DFT results

Q: What does r2SCAN meta-GGA give for Ba2 Hf1 O4 in Pbam?
A: The calculated minimum direct band gap with spin-orbit coupling is 3.49 eV.

Q: What does r2SCAN meta-GGA give for Sr5Ta4O15 in P-3m1?
A: The calculated minimum direct band gap with spin-orbit coupling is 3.48 eV.
When it is measured, the band gap is 4.75 eV (powder).

Task: estimate the r2SCAN+rVV10 result for O8 Pb1 Se2 Tl2 in R3̄m.
Answer: calculated minimum direct band gap with spin-orbit coupling 3.98 eV

Q: What does r2SCAN meta-GGA give for Bi1 Lu3 O3 in C2/m?
A: The calculated minimum direct band gap with spin-orbit coupling is 0.61 eV.

Q: What does r2SCAN meta-GGA give for Ir1 La1 O3 in Pnma?
A: The calculated minimum direct band gap with spin-orbit coupling is 1.02 eV.

Task: estimate the r2SCAN meta-GGA result for bismuth platinate in Fd3̄m.
Answer: calculated minimum direct band gap with spin-orbit coupling 0.87 eV

Q: What does r2SCAN+rVV10 give for Cd1 Ga4 Sb4 Se1 in R3m?
A: The calculated minimum direct band gap with spin-orbit coupling is 0.25 eV.

Task: estimate the r2SCAN meta-GGA result for Bi1 Cs1 O2 in C2/c.
Answer: calculated minimum direct band gap with spin-orbit coupling 2.65 eV

Q: What does r2SCAN+rVV10 give for lithium aluminum telluride in I4̄2d?
A: The calculated minimum direct band gap with spin-orbit coupling is 2.45 eV.

Q: What does r2SCAN meta-GGA give for N1 O3 Sr2 Ta1 in Immm?
A: The calculated minimum direct band gap with spin-orbit coupling is 1.04 eV.

Q: What does r2SCAN+rVV10 give for Ag2HgSnTe3S in Cm?
A: The calculated minimum direct band gap with spin-orbit coupling is 0.15 eV.

Q: What does r2SCAN+rVV10 give for Hg1 Se3 Zn2 in Cc?
A: The calculated minimum direct band gap with spin-orbit coupling is 0.76 eV.

Task: estimate the r2SCAN+rVV10 result for S2 Sb2 Te1 in R3m.
Answer: calculated minimum direct band gap with spin-orbit coupling 0.57 eV

Q: What does r2SCAN meta-GGA give for O5 Sb1 Ta1 in C2/c?
A: The calculated minimum direct band gap with spin-orbit coupling is 3.60 eV.

Task: estimate the r2SCAN meta-GGA result for Bi1 O6 Sb1 Sn1 in P3̄1c.
Answer: calculated minimum direct band gap with spin-orbit coupling 2.77 eV

Task: estimate the r2SCAN+rVV10 result for Cs1 Mg1 Sb1 in P4/nmm.
Answer: calculated minimum direct band gap with spin-orbit coupling 1.02 eV

Q: What does r2SCAN meta-GGA give for Ca4SbPO in I4mm?
A: The calculated minimum direct band gap with spin-orbit coupling is 1.54 eV.

Q: What does r2SCAN meta-GGA give for ZnSnO2 in C2/m?
A: The calculated minimum direct band gap with spin-orbit coupling is 2.22 eV.

Q: What does r2SCAN meta-GGA give for As1 O5 Sb1 in P2₁2₁2₁?
A: The calculated minimum direct band gap with spin-orbit coupling is 2.85 eV.

Q: What does r2SCAN meta-GGA give for Cu1 Pt1 Rh1 S4 in Imma?
A: The calculated minimum direct band gap with spin-orbit coupling is 0.81 eV.

Q: What does r2SCAN meta-GGA give for Hg1 S3 Zn2 in Fdd2?
A: The calculated minimum direct band gap with spin-orbit coupling is 1.45 eV.

Q: What does r2SCAN meta-GGA give for NaLaMgTeO6 in P21/m?
A: The calculated minimum direct band gap with spin-orbit coupling is 3.68 eV.

Task: estimate the r2SCAN+rVV10 result for As1 Ca2 Mg1 Sb1 in Cmc2₁.
Answer: calculated minimum direct band gap with spin-orbit coupling 1.40 eV

Task: estimate the r2SCAN+rVV10 result for Bi2OSe2 in P4/nmm.
Answer: calculated minimum direct band gap with spin-orbit coupling 0.38 eV